Simulation summary

HSE06+D4 gives Be2AlGa3O8 (space group Pm) a calculated bandgap energy of 4.73 eV.
AM05 gives NbW (space group Pm-3m) a calculated bandgap energy of 0.00 eV.
DFT (PBE) predicts that the (001) ZnSnO3 surface (space group C2/m) (5.8 Å thin film) has a calculated bandgap energy of 2.03 eV. In the lab, ZnSnO3 (phase not stated) shows a band gap of 3.5 eV (1e+20 carriers per cm³).
r2SCAN+D3(BJ) gives CsKAgBiI4Br2 (space group I-4m2) a calculated bandgap energy of 1.08 eV.
HSE06@PBE predicts that a two-dimensional (2D) nanosheet of skippenite (Bi2Se2Te) (number of layers: 1) has a calculated bandgap energy of 1.70 eV. Experimentally, bulk Bi2Se2Te (alloy, R-3m) has a band gap of 0.25 eV (ARPES at 10-80 K).
DFT (PBEsol) gives the (11-20) Zn4S3Se surface (space group P3m1) (3.8 Å thin film) a calculated bandgap energy of 3.05 eV.
HSE06@PBE gives GeSiO4 (space group P2_1) a calculated bandgap energy of 5.92 eV.
DFT (LDA) gives TiNbMn4 (space group P6_3mc) a calculated bandgap energy of 0.00 eV.
DFT (PBEsol) predicts that Ca2Mg2HfScGe4 (space group Amm2) has a calculated bandgap energy of 0.00 eV.
rev-vdW-DF2 gives PdTeSe (space group P3m1) a calculated bandgap energy of 0.00 eV.
HSE06@PBE gives the (110) rock salt PbTe surface (13.9 Å thin film) a calculated bandgap energy of 1.28 eV. When bulk PbTe (Fm-3m) is measured, the band gap is 0.3 eV (298 K).
DFT (r2SCAN) gives the (100) HInO2 surface (space group Pmn2_1) (6.7 Å thin film) a calculated bandgap energy of 2.21 eV. In experiments on HInO2 (Pmn21), the optical gap is 3.7 eV (at an unstated temperature, by diffuse reflectance, on a powder).